Calculated properties

* La2Pd2O5 [P4_2/m, No. 84]: r2SCAN computed least direct gap 1.60 eV
* NaScTi2O6 [Pmc2_1, No. 26]: HSE06 computed least direct gap 4.23 eV, density 4.17 g/cm³
* half-Heusler LiMgSb: HSE06 computed least direct gap 2.47 eV
* monoclinic GeP: HSE06 computed least direct gap 1.34 eV [experiment: band gap = 0.9 eV]
* GeI2 [Pnma, No. 62]: HSE06 computed least direct gap 2.78 eV [experiment: GeI2 (P-3m1): band gap = 2.59 eV (optical measurement)]
* BaMn2BiSb [Cmcm, No. 63]: HSE06 computed least direct gap 0.92 eV
* Na3VS4 [P-42_1c, No. 114]: HSE06 computed least direct gap 1.99 eV
* cinnabar (HgS): HSE06 computed least direct gap 2.26 eV [experiment: band gap = 2.0 eV (α (cinnabar, hexagonal))]
* Cs2Ge2Se5 [C2/c, No. 15]: HSE06 computed least direct gap 2.72 eV
* PbTa2O6 [P-31m]: HSE06 computed least direct gap 4.34 eV
* PbI2 [Pnma, No. 62]: HSE06 computed least direct gap 3.16 eV [experiment: PbI2 (P-3m1): band gap = 2.4 eV (approximate)]
* Ag2Cd5In4Se12 [P2_1, No. 4]: HSE06 computed least direct gap 1.54 eV
* Na4Sn3F10 [C2/c, No. 15]: HSE06 computed least direct gap 4.62 eV
* In2SeS [C2/c, No. 15]: HSE06 computed least direct gap 1.83 eV
* SbIF2 [Amm2, No. 38]: HSE06 computed least direct gap 1.19 eV
* Rb2NbOCl5 [I4mm]: HSE06 computed least direct gap 3.31 eV
* K3RhCl6 [P21/c]: HSE06 computed least direct gap 3.59 eV
* RaMnGaN4 [I-4]: HSE06 computed least direct gap 1.52 eV
* LiPSe2 [Cc, No. 9]: HSE06 computed least direct gap 1.75 eV, density 3.73 g/cm³
* CuBeP [F-43m]: HSE06 computed least direct gap 2.31 eV, density 4.50 g/cm³
* Ca4YO(BO3)3 [Cm, No. 8]: r2SCAN computed least direct gap 5.14 eV
* HgZnAsO4 [P-1, No. 2]: HSE06 computed least direct gap 4.01 eV
* Rb3SeS2 [P-62m, No. 189]: HSE06 computed least direct gap 2.35 eV
* BaSrSeS [R3m]: HSE06 computed least direct gap 3.39 eV, density 4.38 g/cm³, energy above competing phases 29 meV/atom
* K8Hf4Te3F18 [P6_3/m, No. 176]: r2SCAN computed least direct gap 0.54 eV
* Mg2CdAs2 [P3m1, No. 156]: HSE06 computed least direct gap 0.95 eV, density 4.75 g/cm³
* In2IBr [Amm2, No. 38]: HSE06 computed least direct gap 1.58 eV
* BaTaO2N [Cc, No. 9]: HSE06 computed least direct gap 2.47 eV, computed band gap with spin-orbit coupling 2.39 eV [experiment: BaTaO2N (cubic perovskite, Pm-3m): band gap = 1.8 eV (powder, diffuse reflectance)]
* Zn2PI [P-4m2, No. 115]: HSE06 computed least direct gap 2.56 eV
* CoGe [Pnma, No. 62]: r2SCAN computed least direct gap 0.21 eV
* LiCuIn2S4 [I-4]: r2SCAN computed least direct gap 1.12 eV
* AlSI [Pca21]: HSE06 computed least direct gap 4.18 eV